First-principles data

According to MACE-MPA-0 (machine-learned potential), InSc2AlN4 (space group P-4m2) has a lowest zone-center optical phonon frequency (negative if imaginary) of 96.83 cm⁻¹.
At the PET-OMat-S (machine-learned potential) level, Ni3Pt2Ru3 (space group P4mm) shows a lowest zone-center optical phonon frequency (negative if imaginary) of 108.8 cm⁻¹.
According to PBE+D3(BJ), BiCd2Cl (space group R3m) has a lowest zone-center optical phonon frequency (negative if imaginary) of 10.17 cm⁻¹.
At the EAM (force field) level, Al5CuMoW (space group P4/mmm) shows a lowest zone-center optical phonon frequency (negative if imaginary) of 81.27 cm⁻¹.
According to PET-OMat-S (machine-learned potential), TiBi2MgS6 (space group R3) has a lowest zone-center optical phonon frequency (negative if imaginary) of 56.20 cm⁻¹.
At the MACE-MPA-0 (machine-learned potential) level, CuPdCoMn (space group Pmm2) shows a lowest zone-center optical phonon frequency (negative if imaginary) of 114.9 cm⁻¹.
At the MACE-MPA-0 (machine-learned potential) level, Zn2HgS3 (space group P3m1) shows a lowest zone-center optical phonon frequency (negative if imaginary) of 20.85 cm⁻¹.
According to DFT (PBEsol), AlLaO3 (space group Imma) ([100]–[010] shear strain: +3.38%) has a lowest zone-center optical phonon frequency (negative if imaginary) of 56.25 cm⁻¹, a mean high-frequency relative permittivity of 4.750 and a mean long-wavelength refractive index of 2.179. In experiments on unstrained AlLaO3 (R-3c), the refractive index is 2 (at 1240 nm, spectroscopic ellipsometry). In experiments on unstrained AlLaO3 (phase not stated), the electronic permittivity is 4.
According to DFT (PBEsol), AlInP2 (space group P-4m2) ((001)-plane biaxial strain: -1%) has a lowest zone-center optical phonon frequency (negative if imaginary) of 95.43 cm⁻¹ and a mean high-frequency relative permittivity of 9.504.
At the r2SCAN meta-GGA level, Al3GaN4 (space group Pm) ((010)-plane biaxial strain: -1%) shows a lowest zone-center optical phonon frequency (negative if imaginary) of 182.7 cm⁻¹, a mean high-frequency relative permittivity of 4.445 and a mean long-wavelength refractive index of 2.108.
At the MACE-MPA-0 (machine-learned potential) level, Sr2HfGeO6 (space group Fm-3m) shows a lowest zone-center optical phonon frequency (negative if imaginary) of -95.40 cm⁻¹.
According to DFT (PBEsol), Ag5Li3O4 (space group C2/m) has a lowest zone-center optical phonon frequency (negative if imaginary) of -189.2 cm⁻¹.
At the BLYP level, AlAg2Li (space group P4/mmm) shows a lowest zone-center optical phonon frequency (negative if imaginary) of 73.97 cm⁻¹.
At the PET-OMat-S (machine-learned potential) level, Ag2PtCeMg4 (space group R-3m) shows a lowest zone-center optical phonon frequency (negative if imaginary) of 15.93 cm⁻¹.
According to SevenNet-l3i5 (machine-learned potential), GaPbCu6 (space group Pmm2) has a lowest zone-center optical phonon frequency (negative if imaginary) of 52.52 cm⁻¹.
At the MACE-MPA-0 (machine-learned potential) level, a sheet of HfSe3 shows a lowest zone-center optical phonon frequency (negative if imaginary) of 44.07 cm⁻¹.